Calculated properties

## chromium iron oxide CrFeO3 (No. 161), (0001) biaxial strain, ε = -1%
DFT (PBE) results
strain perpendicular to the (0001) plane: 0.972 %

## In4P2AsSb (No. 115), (001) biaxial strain, ε = +0.75%
DFT (PBEsol) results
unit cell dimension a: 4.341 Å
lattice parameter c: 12.08 Å
crystallographic density Dx: 5.236 g cm⁻³
mean NN distance: 2.616 Å
shortest As–X distance (X in the first shell): 2.640 Å
maximum first-shell As–neighbour separation r_max: 2.640 Å

## GaZn (P4/mmm)
DFT (PBE) results
D(E) averaged from about 0.2 eV below to about 0.2 eV above EF: 0.393 states/eV per atom

## hcp Co (P63/mmc)
revTPSS results
net magnetization: 1.61 μ_B/atom
expt.: saturation moment per atom = 1.72 μB (single crystal, Magnetization curves down to 2.4 K)

## Sb2Se3 (diantimony triselenide), nanosheet
PW91 results
calculated direct gap Eg,dir: 0.840 eV

## BN (boron nitride), nanosheet, biaxial strain ε∥ = -1.5%
r2SCAN meta-GGA results
E(ε) − E(0): 15.18 meV atom⁻¹
mean normal membrane stress (tension positive): -5.977 N/m

## MgGe2TiTe5 (No. 156), applied [1-100]–[0001] shear of +2.25%
LAK results
D(E) averaged from about 0.2 eV below to about 0.2 eV above EF: 0.316 states/eV per atom
near-EF spin polarization: 54.12 %
largest local magnetic moment (spin contribution): 0.363 μ_B

## scheelite calcium wolframate, (001) biaxial strain, ε = -3%
DFT (PBE) results
unit cell dimension a: 5.155 Å
lattice parameter c: 11.82 Å
crystallographic density Dx: 6.090 g cm⁻³
mean NN distance: 1.905 Å
shortest Ca–X distance (X in the first shell): 2.412 Å
maximum first-shell Ca–neighbour separation r_max: 2.492 Å
expt.: unstrained CaWO4 (scheelite, I41/a): a = 5.23, c = 11.35 Å; unstrained CaWO4 (tetragonal, I41/a): density = 6.12 g/cm³ (293 K, X-ray density)

## Sb2S3 (diantimony trisulfide), nanosheet
BLYP+D3 results
conduction band minimum below the vacuum level: 4.65 eV

## cubic strontium titanium trioxide
DFT (PBEsol) results
effective mass of electrons: 0.55 m_e
expt.: electron mass = 1.5 mₑ (a cyclotron mass, at a low temperature, by quantum oscillations, on electron-doped single crystals)

## tetragonal hafnium(IV) oxide, +1% uniaxial strain parallel to [001]
DFT (PBEsol) results
unit cell dimension a: 3.548 Å
lattice parameter c: 5.182 Å
crystallographic density Dx: 10.71 g cm⁻³
mean NN distance: 2.053 Å
shortest O–X distance (X in the first shell): 2.053 Å
maximum first-shell O–neighbour separation r_max: 2.053 Å
expt.: unstrained HfO2 (tetragonal, P42/nmc): density = 10010 kg/m³

## Y2ScGaN4 (R-3m)
DFT (PBE) results
enthalpy of formation: -1.32 eV per atom

## In2Al3SbAs4 (No. 8)
HSE06@PBE results
calculated bandgap energy: 0.89 eV

## cesium scandium thallium chloride Cs2ScTlCl6 (No. 225), ε_biax = +1.6% in the (001) plane, all other strains zero
DFT (PBEsol) results
mean NN distance: 2.817 Å
shortest Sc–X distance (X in the first shell): 2.468 Å
maximum first-shell Sc–neighbour separation r_max: 2.488 Å

## hafnium chromium tantalum nitride HfCrTaN3 (No. 156)
DFT-LDA results
net magnetization: 0.31 μ_B/atom

## ordered In0.5Al0.5Te (No. 166)
DFT (PBE) results
crystallographic density Dx: 5.638 g cm⁻³
mean NN distance: 2.983 Å
unit cell dimension a: 4.160 Å
lattice parameter c: 23.41 Å
⟨dNN⟩ (In site, 6-fold coordination): 3.363 Å

## Hf3P2S3 (No. 189)
SevenNet-l3i5 (machine-learned potential) results
lowest Γ-point phonon frequency excluding acoustic modes (imaginary reported as negative): 20.44 1/cm

## In2GeSiO7 (Cm), -2% biaxial strain in the (001) plane
HSE06@PBE results
calculated direct gap Eg,dir: 4.551 eV

## MgCd2SSe2 (No. 164)
DFT (PBE) results
remark: without LO-TO splitting
highest optical phonon frequency at Γ: 274 1/cm

## WRe3Se3Te5 (No. 156)
rev-vdW-DF2 results
volume per atom: 23.7 Å3/atom

## Fe-Co-Pt compound Fe2Co3Pt (No. 65)
MACE-MPA-0 (machine-learned potential) results
remark: without LO-TO splitting
highest optical phonon frequency at Γ: 243 1/cm

## Mg2SbCl (No. 156)
DFT (PBEsol) results
effective mass of electrons: 0.21 m_e

## monoclinic disilver carbonate, (100) biaxial strain, ε = +3%
DFT (PBEsol) results
volume per atom: 12.7 Å3/atom
expt.: unstrained Ag2CO3 (P21/m): volume = 12.57 Å³/atom (diffraction)

## scandium bismuth iron oxide ScBi2FeO6 (No. 146), +1.5% uniaxial strain parallel to [0001]
optB88-vdW results
remark: not the ground state
net magnetization: 0.50 μ_B/atom

## titanium vanadium oxide TiVO4 (No. 119)
WC results
D(E) averaged from about 0.2 eV below to about 0.2 eV above EF: 0.547 states/eV per atom
near-EF spin polarization: 93.42 %
largest local magnetic moment (spin contribution): 0.940 μ_B

## GdInN2 (R-3m), +1% biaxial strain in the (0001) plane
DFT (PBE) results
net magnetization: 1.75 μ_B/atom

## sodium iron oxide NaFe11O17 (No. 8)
r2SCAN meta-GGA results
largest local magnetic moment (spin contribution): 4.060 μ_B

## sodium bismuth telluride NaBiTe2 (No. 166)
DFT (PBE) results
G_Hill: 15.37 GPa
Hill Young's modulus EH: 38.75 GPa
second-order elastic constant C11: 55.04 GPa
second-order elastic constant C12: 16.06 GPa
second-order elastic constant C13: 17.07 GPa

## magnesium zinc oxide MgZn2O3 (No. 8), (001) biaxial strain, ε = +0.75%
rigid-ion Morse (force field) results
volume per atom: 11.8 Å3/atom

## MoSn2 (P6222)
DFT (PBE) results
crystallographic density Dx: 9.264 g cm⁻³
mean NN distance: 2.917 Å
unit cell dimension a: 5.254 Å
lattice parameter c: 7.499 Å
⟨dNN⟩ (Sn site, 10-fold coordination): 2.991 Å

## ordered Ga0.5Al0.5N (No. 156), (0001) biaxial strain, ε = +1.6%
DFT-LDA results
effective mass of electrons: 0.25 m_e

## ScP (scandium monophosphide) (No. 194)
MACE-MPA-0 (machine-learned potential) results
remark: without LO-TO splitting
highest optical phonon frequency at Γ: 358 1/cm